Co3Ni5Si3Ge (Pm, No. 6) (+2.25% shear strain between [001] and [100]) was studied in PBE, where its density of electronic states g(E) within roughly 0.4 eV on either side of the Fermi level equals 0.629 states/eV per atom. CaMg2PBi (P3m1, No. 156) was studied in GW (G₀W₀@PBE), where its theoretical Eg^dir equals 1.177 eV. Within r2SCAN, HfVSe4 (Cmmm, No. 65) (+3% uniaxial strain along [100]) is found to have a density of electronic states g(E) within roughly 0.2 eV on either side of the Fermi level of 0.451 states/eV per atom, a spin polarization near EF of 83.17 % and a largest atomic spin magnetic moment of 1.513 μB. Within PBE, ordered In0.5Ga0.5As (R3m, No. 160) (-1.5% biaxial strain in the (0001) plane) is found to have a volume per atom of 26.1 Å³ per atom. CdI2-type magnesium bromide (P-3m1, No. 164) was studied in PBEsol+D3, where its volume per atom equals 25.8 Å³ per atom. Within r2SCAN, Na2HgI4 (I-4, No. 82) (-2% biaxial strain in the (001) plane) is found to have a conduction-band effective mass of 0.55 m_e. Within MACE-MPA-0 (machine-learned potential), Ta3TiVC5 (I4mm) (+2.25% uniaxial strain along [001]) is found to have an E(ε) − E(0) of 9.816 meV per atom and a uniaxial stress (+ tensile, − compressive) of 12.70 GPa. cubic CsCdCl3 (Pm-3m) was studied in GW (G₀W₀@PBE), where its theoretical Eg^dir equals 4.543 eV. When CsCdCl3 (P63/mmc) is measured, the optical gap is 4.75 eV (optical absorption). Al4SbAs3 (P-43m) (+0.75% biaxial strain in the (001) plane) was studied in PBE, where its E(ε) − E(0) equals 0.809 meV per atom and its avg. in-plane stress (+ = tension) equals 0.709 GPa. Within MACE-MPA-0 (machine-learned potential), WTiV2O8 (P2/m, No. 10) (+3% uniaxial strain along [001]) is found to have an E(ε) − E(0) of 3.880 meV per atom and a uniaxial stress (+ tensile, − compressive) of 3.759 GPa. Within r2SCAN, wurtzite SiGe (P63mc) (+4.5% biaxial strain in the (0001) plane) is found to have a volume per atom of 23.2 Å³ per atom. HfMoCN (P-6, No. 174) (at 8 GPa) was studied in PBEsol, where its density of electronic states g(E) within roughly 0.4 eV on either side of the Fermi level equals 0.308 states/eV per atom. Within PBE, CaCrCl5 (C2/c, No. 15) (remark: doubtful: it includes the strain energy of another functional's geometry) is found to have an E_form of -1.58 eV atom⁻¹. Within r2SCAN, wurtzite BAs (P63mc) (remark: doubtful: it includes the strain energy of another functional's geometry) is found to have an E_form of -0.10 eV atom⁻¹. Within RPBE, perovskite potassium nickel trifluoride (-0.8% biaxial strain in the (001) plane) (remark: doubtful) is found to have a wavenumber of the lowest-lying optical phonon at the Brillouin zone centre (negative if imaginary) of 145.5 cm⁻¹. 8H-SiC (P63mc) was studied in PET-MAD-S 1.6 (machine-learned potential), where its volume per atom equals 10.4 Å³ per atom. In experiments on SiC (P63mc), the volume is 10.34 Å³/atom (8-layer polytype, diffraction). Within PBE, CaMg (Imma, No. 74) is found to have a density of 1.675 g/cm^3, an average nearest-neighbour interatomic distance of 3.488 angstrom, a unit-cell edge length a of 7.117 angstrom, a b of 10.28 angstrom and a c of 6.977 angstrom. LaAgOS (lanthanum silver oxysulfide) (I-4m2, No. 119) was studied in HSE03, where its theoretical energy gap equals 1.14 eV. Within optB88-vdW, NaLaTi2O6 (sodium lanthanum titanate) (I-42m, No. 121) (at 8 GPa) (remark: doubtful) is found to have an orientationally averaged effective hole mass (harmonic average) of 2.092 m_e. Within PET-OMat-S (machine-learned potential), Ti3Cu (Pm-3n, No. 223) (remark: without LO-TO splitting) is found to have a maximum zone-center phonon frequency (no LO-TO splitting) of 293 cm⁻¹. ordered NaMnP0.25As0.75 (Pmm2, No. 25) (spins ferromagnetic) was studied in PBEsol, where its total magnetic moment per atom equals 0.52 μB per atom. ordered ZrS1.5Te0.5 (R-3m, No. 166) was studied in SevenNet-l3i5 (machine-learned potential), where its wavenumber of the lowest-lying optical phonon at the Brillouin zone centre (negative if imaginary) equals 46.17 cm⁻¹. Within PBEsol, LaSc2S4Cl (P4/mmm, No. 123) (remark: doubtful) is found to have a relative permittivity εr (electronic contribution, averaged over directions) of 6.074 and a zero-frequency electronic refractive index (directional average) of 2.465. Ca2PbZrO6 (Fm-3m, No. 225) was studied in HSE06@PBE, where its theoretical Eg^dir equals 4.567 eV. CoCu (P63/mmc, No. 194) was studied in PBE (remark: without LO-TO splitting), where its maximum zone-center phonon frequency (no LO-TO splitting) equals 259 cm⁻¹. Within PBE, CaZrIr6Si4 (P6/mmm, No. 191) is found to have a volume per atom of 16.2 Å³ per atom. Hf2Ta3WC6 (Cm, No. 8) was studied in r2SCAN (remark: doubtful: it includes the strain energy of another functional's geometry), where its E_form equals -0.73 eV atom⁻¹. fcc niobium was studied in PBE, where its volume per atom equals 18.7 Å³ per atom. Experiment gives Nb (Im-3m) a volume of 18.56 Å³/atom (diffraction). A nanosheet of BiSb5Te9 (+1% uniaxial strain in its plane, at right angles to a shortest lattice vector) was studied in PBE, where its IP equals 5.09 eV. Within MACE-MPA-0 (machine-learned potential), ordered CdS0.75Te0.25 (P3m1, No. 156) is found to have an elastic constant C44 of 11.78 GPa, a Voigt-Reuss-Hill Poisson ratio ν_VRH of 0.362, a longitudinal wave velocity of the polycrystalline aggregate of 3.534 km/s, a transverse acoustic velocity vT in polycrystalline form of 1.643 km/s and a Debye temperature ΘD from the average sound velocity of 179.8 K. CoAg (R-3m) was studied in rSCAN, where its theoretical energy gap equals 0.00 eV. InNaO (P4/mmm, No. 123) (-2.4% biaxial strain in the (001) plane) was studied in r2SCAN, where its density of electronic states g(E) within roughly 0.2 eV on either side of the Fermi level equals 0.185 states/eV per atom and its mean Fermi speed equals 6.480 10⁵ m/s.